First-principles data

Within r2SCAN+D3(BJ), ZnBiPTe in R-3m is found to have a cell volume per atom of 25.8 Å³/atom.
HgBaNaSb in F-43m was studied in DFT-r2SCAN, where its cell volume per atom equals 32.7 Å³/atom.
Within PET-OMat-S (machine-learned potential), RhPdAs in P4/nmm (-0.8% uniaxial strain along [100]) is found to have a cell volume per atom of 15.9 Å³/atom.
4H-Ge in P63/mmc was studied in DFT-r2SCAN, where its cell volume per atom equals 22.8 Å³/atom. Measurements on Ge (Fd-3m) find a volume of 22.63 Å³/atom (298 K, diffraction).
Within DFT (LDA), Sn2Si2CGe3 in Cmm2 is found to have a cell volume per atom of 20.9 Å³/atom.
Within rev-vdW-DF2, PSF3 in Pmn21 (4 GPa) is found to have a cell volume per atom of 15.0 Å³/atom.
Within DFT-HSE06, Te in P3121 (uniaxially strained by -1.2% along [0001]) is found to have a cell volume per atom of 36.5 Å³/atom. In experiments on unstrained Te (P3121), the volume is 33.94 Å³/atom (diffraction).
Within r2SCAN-L, NbTa3K4O12 in Im-3m (under biaxial strain of -1% in the (111) plane) is found to have a cell volume per atom of 12.7 Å³/atom.
Within MACE-MPA-0 (machine-learned potential), Ag3Ni5 in Pmm2 is found to have a cell volume per atom of 13.6 Å³/atom.
Li2GeSe3 in Imm2 was studied in PET-OMat-S (machine-learned potential), where its cell volume per atom equals 24.3 Å³/atom.
RhW in Pmma was studied in DFT-r2SCAN, where its cell volume per atom equals 14.6 Å³/atom.
Within DFT-r2SCAN, MnHg3Se4 in P-43m (spins alternating (001) planes) is found to have a cell volume per atom of 28.4 Å³/atom.
Cu3Al2GaSe6 in C2 was studied in HSE06+D3, where its cell volume per atom equals 21.5 Å³/atom.
Cu4Ti3 in I4/mmm (uniaxially strained by -0.75% along [110]) was studied in PET-OMat-S (machine-learned potential), where its cell volume per atom equals 13.9 Å³/atom. In experiments on unstrained Cu4Ti3 (I4/mmm), the volume is 13.86 Å³/atom (diffraction).
Within DFT-PBEsol, IrO3 in R-3c is found to have a cell volume per atom of 10.6 Å³/atom.
Within DFT-PBEsol, Cs2TcFCl5 in I4mm is found to have a cell volume per atom of 28.0 Å³/atom.
SO3 in P21/c was studied in r2SCAN+D3(BJ), where its cell volume per atom equals 12.6 Å³/atom. When it is measured, the volume is 13.78 Å³/atom (diffraction).
Within DFT-PBEsol, HfNb6P4 in P-6m2 is found to have a cell volume per atom of 16.0 Å³/atom.
Within DFT-HSE06, HfPdCu in I4mm (-1% biaxial strain in the (110) plane) is found to have a cell volume per atom of 15.9 Å³/atom.
Within SCAN, Ag2BeF4 in I-42m is found to have a cell volume per atom of 13.6 Å³/atom.
Cd4SSe2Te in P4/mmm was studied in SG4, where its cell volume per atom equals 22.9 Å³/atom.
Cr2MoNbC2 in Pm was studied in rMS-RPBEl, where its cell volume per atom equals 11.5 Å³/atom.
Within SevenNet-0 (machine-learned potential), WMoZrO8 in Cm is found to have a cell volume per atom of 18.0 Å³/atom.
GaTaO4 in C2/m was studied in PET-OMat-S (machine-learned potential), where its cell volume per atom equals 12.9 Å³/atom.